Within r2SCAN+rVV10, Gd2CuGe6 [C2/m, monoclinic] is found to have a net magnetic moment of 0.0 μB per atom.
Within DFT (r2SCAN), Lu2Co3Ir [P63/mmc, hexagonal] is found to have a net magnetic moment of 0.0 μB per atom.
MnFeF6 [P2/c, monoclinic] was studied in r2SCAN+U, where its density equals 3.71 g/cm³ and its energy above competing phases equals 23 meV/atom.
aluminum fluoride [P42/mnm, tetragonal] was studied in DFT (PBEsol), where its theoretical least direct gap equals 7.59 eV. In the lab, AlF3 (R-3c) shows a band gap of 11.0 eV (approximate value).
Within DFT (PBE), HfGeS [P4/nmm, tetragonal] is found to have a density of 8.90 g/cm³, an energy above competing phases of -26 meV/atom, a cohesive energy of 5.45 eV/atom and a states at Fermi level of 0.16 per eV per atom. In experiments on HfGeS (P4/nmm), the density is 9.09 g/cm³ (tetragonal, X-ray density).
Within HSE06+D3, Tl7O2F3 [R3m, rhombohedral] is found to have a volume of 23 Å³ per atom.
CrTi2O6 [C2/m, monoclinic] was studied in r2SCANh, where its band gap by r2SCANh equals 1.35 eV and its excess of the least direct gap over the band gap by r2SCANh equals 0.08 eV.
Zr6Ta3Mo2C9 [I4/mmm, tetragonal] (no spin) was studied in DFT (r2SCAN), where its density equals 9.06 g/cm³, its cohesive energy equals 7.71 eV/atom and its states at Fermi level equals 0.32 per eV per atom.
Sm4MgNi2B6 [R-3m, rhombohedral] was studied in DFT (r2SCAN), where its bulk modulus equals 92 GPa.
Within r2SCAN+rVV10, Gd2Y3P4 [R-3m] is found to have a largest atomic moment of 7.13 μB, a magnetisation of 0.00 T, a size of the spin polarisation at Fermi level of 0.0 % and a lead of parallel spins over the best other order of -17 meV per magnetic atom.
Sm2Ti2O7 [Fd-3m] was studied in DFT (r2SCAN), where its density equals 6.31 g/cm³ and its energy above competing phases equals 27 meV/atom.
Within DFT (r2SCAN), Sc2S3-type lutetium(III) selenide is found to have a volume of 27 Å³ per atom.
LiMnP [Imma, orthorhombic] was studied in DFT (r2SCAN), where its net magnetic moment equals 0.0 μB per atom.
NaSnSb [P63mc] was studied in DFT (r2SCAN), where its net magnetic moment equals 0.0 μB per atom.
holmium oxybromide [P4/nmm, tetragonal] was studied in r2SCAN+rVV10, where its shear modulus equals 31 GPa and its Young's modulus equals 75 GPa.
Within DFT (r2SCAN), Gd2AsTe [I41/amd, tetragonal] is found to have a formation energy of -1.7 eV per atom.
Within DFT (PBE), Zr3O4S2 [I4/mmm, tetragonal] is found to have a volume of 13 Å³ per atom.
Mn5Fe2S8 [Amm2, orthorhombic] was studied in DFT (r2SCAN), where its net magnetic moment equals 0.3 μB per atom.
ThClF3 [R-3m, rhombohedral] was studied in hybrid DFT (HSE06), where its theoretical least direct gap equals 5.82 eV, its density equals 6.02 g/cm³ and its energy above competing phases equals 102 meV/atom.
Within r2SCAN+U, Sr4Co4O11 [R-3m, rhombohedral] is found to have a density of 5.22 g/cm³ and an energy above competing phases of 81 meV/atom.
ZrIrP [Pnma, orthorhombic] was studied in DFT (PBE), where its formation energy equals -1.2 eV per atom.
Within HSEsol, hexagonal sodium phosphide [P63/mmc, hexagonal] is found to have a net magnetic moment of 0.0 μB per atom.
Within DFT (r2SCAN), potassium calcium chloride [R3c, rhombohedral] is found to have a volume of 30 Å³ per atom.
Within DFT (r2SCAN), AgVO3 [R-3] is found to have a net magnetic moment of 0.0 μB per atom.
Within r2SCAN linear response, LiCo2FeS4 [C2, monoclinic] (transition: Néel) is found to have a mean-field Néel temperature by linear response of 989 K, a Curie-Weiss temperature by linear response of -1049 K, a magnon bandwidth by linear response of 157 meV and a magnon speed by linear response of 35.3 km/s.
Within DFT (r2SCAN), Cs2Sn4Se9 [C2] is found to have a formation energy of -0.7 eV per atom.
Within r2SCAN+U, CoSn(BO3)2 [R-3, rhombohedral] is found to have a volume of 10 Å³ per atom.
Within vdW-DF-cx, calcium hydride iodide [P4/nmm, tetragonal] is found to have a volume of 23 Å³ per atom. In the lab, it shows a volume of 24.70 Å³/atom (diffraction).
PdPt2I6 [P-1] (start: r²SCAN) was studied in G0W0 from r2SCAN, where its least direct gap by G0W0 from r2SCAN equals 1.55 eV and its excess of the least direct gap over the band gap by G0W0 from r2SCAN equals 0.15 eV.
NdTa3S6 [P6322, hexagonal] was studied in DFT (PBE) (remark: 4f moments left out), where its net magnetic moment equals 0.0 μB per atom.
Within DFT (r2SCAN), LiOsO2F2 [Pnc2, orthorhombic] is found to have a spin polarisation of a current along its best direction of 0.0 %, a largest altermagnetic splitting of 0.00 eV, a mean altermagnetic splitting of 0.000 eV and a lead of the best altermagnetic order over the best other of -0.2 meV per magnetic atom.
Within DFT (r2SCAN), AgAlF5 [C2/c, monoclinic] is found to have a formation energy of -2.7 eV per atom.